Computed values

Formula  Symmetry  Theory  Volume per atom [Å^3/atom]  expt.
rhombohedral Cd1 P2 Rb4  R$\bar{3}$m, no. 166  r2SCAN+rVV10  39.6  -
orthorhombic As3 Ni2 Ti4  Amm2, no. 38  r2SCAN meta-GGA  14.4  -
trigonal Al2 C1 S1  P$\bar{3}$m1, no. 164  r2SCAN+rVV10  15.4  -
tetragonal Ag1 Cu1 Sn1 Te4 Zn1  I$\bar{4}$, no. 82  r2SCAN meta-GGA  30.4  -
trigonal Fe1 Mn4 Sn3  P$\bar{3}$1m, no. 162  r2SCAN meta-GGA  17.4  -
Er2Rh3Ga5  Ibam  r2SCAN meta-GGA  17.4  -
GaAl3N4  Pm  HSE06 hybrid DFT  10.6  -
tetragonal Al2 Cu1 Li1 Te4  I$\bar{4}$, no. 82  r2SCAN+rVV10  28.1  -
Ba12La7TmTi8Nb8O60  P3m1  r2SCAN meta-GGA  13.4  -
monoclinic C3 Ta2 V1  C2/m, no. 12  r2SCAN meta-GGA  10.5  -
hexagonal Hf3 In1 N2  P6$_{3}$/mmc, no. 194  r2SCAN meta-GGA  15.0  -
tetragonal ordered Cd$_{0.5}$Zn$_{0.5}$Te  I$\bar{4}$2d, no. 122  r2SCANh  31.6  -
trigonal Ca1 Mg2 N2  P$\bar{3}$m1, no. 164  r2SCAN meta-GGA  13.1  -
LiSrAlF$_{6}$ (LiSAF)  -  r2SCAN meta-GGA  12.7  -
TiSn2  Fddd  r2SCAN meta-GGA  22.4  -
rhombohedral Cu4 Li3  R3, no. 146  r2SCAN meta-GGA  12.3  -
hexagonal B1 Ge3 Nb5  P6$_{3}$/mcm, no. 193  r2SCAN meta-GGA  15.4  -
BaHoAgTe3  Cmcm  r2SCAN meta-GGA  32.5  -
rhombohedral Ge1 Li3 Mg5 Sb3  R3m, no. 160  r2SCAN meta-GGA  23.6  -
tetragonal F4 Hg1 Rb2  I4/mmm, no. 139  r2SCAN0  20.3  -
orthorhombic P4 Sc3 Th1  Cmmm, no. 65  r2SCAN+rVV10  20.5  -
Rb2SiS3  C2/m  HSE06 hybrid DFT  30.8  volume 29.48 Å³/atom (296 K, diffraction)
Nb3Tc  P4/mmm  r2SCAN meta-GGA  17.0  -
tetragonal In1 La2 Pd2  P4/mbm, no. 127  r2SCAN+rVV10  24.4  -